orthorhombic SnCl2 (Pnma): calculated and measured properties

Cohesive energy: calculated: r2SCAN meta-GGA 3.09 eV/atom; r²SCAN+rVV10 3.22 eV/atom | measured: 3.13 eV per atom (heats of formation); 870.6 kJ/mol, or 3.008 eV per atom (atomisation enthalpy at 298 K); 217 kcal/mol, or 3.14 eV per atom (298 K)
Formation energy: calculated: r²SCAN+rVV10 -1.188 eV/atom; r2SCAN meta-GGA -1.143 eV/atom | measured: -325 kJ/mol, or -1.12 eV/atom (formation enthalpy, 298 K)
Density: calculated: r2SCAN meta-GGA 3.77 g/cm³; r²SCAN+rVV10 3.64 g/cm³ | measured: 3.95 g/cm³ (given as specific gravity); 3.9 g/cm³ (298 K); 3.951 g/cm³; 3.952 g/cm³ (298 K, solidified from melt, specific gravity 25/4 C)
Band gap: calculated: HSE06 hybrid DFT 3.70 eV; r²SCAN+rVV10 3.14 eV; r2SCAN meta-GGA 3.42 eV | measured: 3.9 eV
Volume: calculated: r2SCAN meta-GGA 27.88 Å³/atom; r²SCAN+rVV10 28.85 Å³/atom | measured: 26.49 Å³/atom (diffraction)